According to PBEsol, Zr3HfLiNaN6 (P3112) has a volume per atom of 11.8 Å³ per atom.

According to PBEsol ΔSCF, Ca2Si5N8 (Cc) has a Stokes shift energy of trivalent cerium of 0.32 eV.

According to r2SCAN+U, Ca9Ni8FeO18 (C2/m) has a density ρ of 4.83 g/cm^3 and an E_hull (compound itself excluded from the hull) of 64 meV atom⁻¹.

According to r²SCAN, Ge2Si(013) surface (Pmma) has a surface energy γ of 1.17 J/m^2.

At the r²SCAN level, B20 ReSi shows a G-modulus of 99 GPa and a Young modulus of 264 GPa.

At the r2SCAN+rVV10 level, the (101) surface of Be2GeTe4 (P-42c) shows a surface energy γ of 0.55 J/m^2.

According to r²SCAN, Hf4Ta2TlB8Bi (C2/c) has a ΔHf of -0.78 eV per atom.

According to r2SCAN linear response, L21 MnCo2Sb (transition: Curie) has a Curie temperature TC in the mean-field approximation (linear-response method) of 1651 K, a Curie-Weiss temperature from linear response of 1330 K, a width of the magnon spectrum calculated by linear response of 777 meV and a linear-response spin-wave stiffness constant of 583 meV Å².

According to r²SCAN, SnOs2Sc3Cs (I4/mmm) (remark: the magnetic order is undecided) has a magnetic moment per atom of 0.04 μB per atom.

According to r²SCAN, Hf3UC4 (Pmmm) has a density ρ of 12.87 g/cm^3, an E_hull (compound itself excluded from the hull) of 20 meV atom⁻¹, an E_coh per atom of 7.74 eV per atom and a Fermi-level density of states of 0.31 per eV per atom.

At the r2SCAN+rVV10 level, TaSe2 (R-3m) shows a volume per atom of 22.2 Å³ per atom. Measurements on TaSe2 (P63/mmc) find a volume of 21.58 Å³/atom (diffraction).

According to HSE06, FeGaO3 (R-3) has a magnetic moment per atom of 0.00 μB per atom. Measurements on FeGaO3 (orthorhombic Pc2_1n, Pna21) find a saturation moment per atom of 0.09 μB (ceramic, 5 K, vibrating sample magnetometry).

According to r²SCAN, Pt5TiSi(001) surface (P4/mmm) has a surface energy γ of 1.87 J/m^2.

At the r2SCAN+U level, scheelite-type MoPbO4 shows a density ρ of 6.79 g/cm^3 and an E_hull (compound itself excluded from the hull) of -85 meV atom⁻¹. As measured, it has a density of 6.815 g/cm³ (wulfenite).

According to r2SCANh, Ag47SbS24 (Amm2) has a ΔHf of -0.14 eV per atom.

According to r2SCAN+rVV10, MoTa3S8 (P63/mmc) has a sliding energy barrier of 1.91 meV Å⁻² and an interlayer sliding barrier (at the harder gap if there are two) of 1.91 meV Å⁻².